r2SCAN run on monoclinic Al3Ga3As5Sb [Cm] finished: shortest distance from Sb to its first shell of neighbours = 2.586 Å, longest distance from Sb to its first shell of neighbours = 2.610 Å
PBE run on tetragonal intermetallic HfMn4Al8 [I4/mmm], strained +2.25% in shear between [110] and [001] finished: mean distance to the nearest neighbour = 2.540 Å, shortest distance from Al to its first shell of neighbours = 2.488 Å, longest distance from Al to its first shell of neighbours = 3.193 Å
HSE06@PBE run on moissanite-6H (silicon carbide) finished: computed band gap = 2.97 eV; vs measured: band gap = 3.0 eV (6H, indirect)
PET-OMat-S (machine-learned potential) run on tetragonal intermetallic CoAl3 [P4/mmm] finished: elastic constant C11 = 221.5 GPa, elastic constant C12 = 83.72 GPa, elastic constant C13 = 27.18 GPa, elastic constant C33 = 156.8 GPa, elastic constant C44 = -19.67 GPa
rev-vdW-DF2 run on tetragonal zinc tin oxide (ZnSnO2) [P4mm] finished: density = 5.197 g/cm³, mean distance to the nearest neighbour = 2.072 Å, lattice constant a = 3.882 Å, lattice constant c = 4.581 Å, mean distance from the Zn site to its 4 nearest neighbours = 2.017 Å
LDA run on CdSe [Fm-3m] (remark: doubtful) finished: density of states within about 0.2 eV of the Fermi level = 0.223 states/eV per atom
r2SCAN run on orthorhombic ZnB4Ge [Pmmm] finished: density of states within about 0.2 eV of the Fermi level = 0.197 states/eV per atom
r2SCAN run on monoclinic SnSi2O6 [C2] (remark: doubtful) finished: hole mass (harmonic mean over directions) = 2.977 m_e
GW (G0W0@PBE) run on monoclinic aluminum chloride (AlCl3) [C2/m] finished: computed smallest direct gap = 7.968 eV
LDA run on tetragonal BaTiO3 [P4mm], +1.5% biaxial strain in the (001) plane finished: mean electronic relative permittivity = 6.476, long-wavelength refractive index (mean over directions) = 2.545, birefringence (extraordinary less ordinary index) = -0.078; vs measured: unstrained BaTiO3 (P4mm): electronic permittivity = 5.76 (approximate, square of visible refractive index 2.4), refractive index = 2.4 (average index); unstrained BaTiO3 (tetragonal, P4mm): size of the birefringence = 0.073 (single crystal, 293 K, average of four crystals, optically negative)
WC run on orthorhombic hafnium tin oxide (Hf3SnO8) [Pmm2] finished: computed smallest direct gap = 2.850 eV
PBEsol run on AgAu4Sn [P-6m2] finished: formation energy = -0.05 eV per atom
PET-MAD-S 1.6 (machine-learned potential) run on InTe [Fm-3m] finished: volume = 30.3 Å³ per atom; vs measured: volume = 29.22 Å³/atom (diffraction)
PBE run on cubic calcium hexaboride (CaB6) [Pm-3m], uniaxial strain ε = -2.25% along [001] finished: volume = 10.0 Å³ per atom; vs measured: unstrained CaB6 (Pm-3m): volume = 10.17 Å³/atom (diffraction)
PBEsol run on double perovskite MoZnBa2O6, biaxial ε_∥ = -2.25%, (001) plane finished: volume = 12.9 Å³ per atom
PBEsol run on germanium monosulfide (GeS), ultrathin sheet, uniaxial strain of -1.2% in the sheet plane, transverse to the shortest primitive vector (remark: without LO-TO splitting) finished: highest zone-center phonon = 337 cm⁻¹
PBEsol run on orthorhombic intermetallic LuVIn [Fmm2], biaxial ε_∥ = +0.75%, (010) plane finished: volume = 20.8 Å³ per atom
MACE-MPA-0 (machine-learned potential) run on monoclinic titanium niobium vanadium nitride (TiNbVN3) [C2/c] finished: formation energy = -1.25 eV per atom
LDA run on rhombohedral ordered TiGe0.25Si0.75 [R3] finished: formation energy = -0.57 eV per atom
PBEsol run on orthorhombic intermetallic Ni4InGaSn2 [Pmmm], using the Ni4InGaAl2 cell parameters finished: mean distance to the nearest neighbour = 2.476 Å, mean distance from the Sn site to its 8 nearest neighbours = 2.598 Å
PBEsol run on GeSi3C4 [R3m] finished: volume = 10.9 Å³ per atom
PBEsol run on LiAu2CuSe2 [P-6m2], on the lattice of LiAg2CuSe2 (remark: doubtful) finished: density of states within about 0.2 eV of the Fermi level = 0.185 states/eV per atom
PET-MAD-S 1.6 (machine-learned potential) run on Nb3Mo5N8 [Cm], -0.8% uniaxial strain along [100] finished: volume = 10.4 Å³ per atom
SCAN run on Fe2P-type FeMnP finished: magnetic moment = 1.49 μB per atom